HSE06 gives ordered Hg0.4Zn0.6S0.2Se0.8 in R3m, No. 160 a computed energy band gap of 0.9 eV.

SG4 gives Fr2HfH6 in P-3m1, No. 164 a computed energy band gap of 1.6 eV.

HISS predicts that CsHS (cesium bisulfide) in P2_1/m, No. 11 (constrained to the CsHSe lattice) has a computed energy band gap of 4.5 eV.

RS-DDH predicts that LiO2F in P4_2/ncm, No. 138 has a computed energy band gap of 4.5 eV.

PBEsol+DMFT predicts that Mn3FePt4 in P2/m, No. 10 (constrained to the Mn3FeNi4 lattice) has a computed energy band gap of 0.0 eV.

HSE06 gives NiWO4 (nickel tungsten oxide) in P2/c, No. 13 ((010) in-plane biaxial strain of -2%) a computed energy band gap of 3.3 eV. In experiments on unstrained NiWO4 (wolframite, P2/c), the band gap is 2.97 eV.

HISS predicts that CaPdAu in Imma, No. 74 (constrained to the CaPdCu lattice) has a computed energy band gap of 0.0 eV.

r2SCAN predicts that stannite-type CZGeS has a computed energy band gap of 0.8 eV. As measured, it has a band gap of 2.25 eV (stannite, 300 K, direct).

PBEsol+SOC predicts that LaIrSbO6 in P312, No. 149 has a computed energy band gap of 0.0 eV.

HSE06 predicts that Sn7S3SeTe3 in R3m, No. 160 has a computed energy band gap of 0.1 eV.

HSE06+D3(BJ) gives C7H9NO2Se in P1, No. 1 (constrained to the C7H9NO2S lattice) a computed energy band gap of 5.1 eV.

LDA gives Li2AgCl in Cmcm, No. 63 a computed energy band gap of 0.0 eV.

vdW-DF-C09 gives ZrNb3Se8 in R-3m, No. 166 ((0001) in-plane biaxial strain of +2.4%) a computed energy band gap of 0.0 eV.

AM05 predicts that Al8C2S7O in Cm, No. 8 ((010) in-plane biaxial strain of +1.5%) has a computed energy band gap of 2.0 eV.

HSE06 gives PbGe2SSe2 in Imm2, No. 44 (P = 4 GPa) a computed energy band gap of 0.3 eV.

evGW0@r2SCAN gives ε-indium(II) selenide (uniaxial ε_[11-20] = +3.6%, ε_⊥ = 0) a computed energy band gap of 1.1 eV. In the lab, unstrained InSe (P-6m2) shows a band gap of 1.31 eV (4 K, near-band-edge photoluminescence peak).

r2SCAN gives Ag6SnSO8 in I4_1/amd, No. 141 ((110) in-plane biaxial strain of +1%) a computed energy band gap of 0.0 eV.

HSE06 predicts that La2Nb2O7 in C2/m, No. 12 (constrained to the La2Ti2O7 lattice) (remark: doubtful: a missing or small moment may come from starting with too little spin, or none) has a computed energy band gap of 0.4 eV.

HSE06 predicts that CaAu2SiS4 in I222 (on the lattice of SrAu2SiS4) has a computed energy band gap of 2.2 eV.

r2SCAN gives ordered Cd0.25Hg0.75S in P-43m, No. 215 a computed energy band gap of 0.2 eV.

HSE06 gives Cu3Bi in Pmmn, No. 59 a computed energy band gap of 0.0 eV.

PBEsol predicts that Zn7Sn in Fm-3m has a computed energy band gap of 0.0 eV.

HSE06+D3 predicts that SbF3 (Swarts reagent) in Ama2, No. 40 has a computed energy band gap of 5.6 eV. Experimentally, SbF3 (Ama2) has an optical gap of 4.3 eV (UV-vis-NIR absorption edge).

HSE06 gives Nb2Ti3S2Se8 in P3m1 (on the lattice of Nb2Sn3S2Se8) a computed energy band gap of 0.0 eV.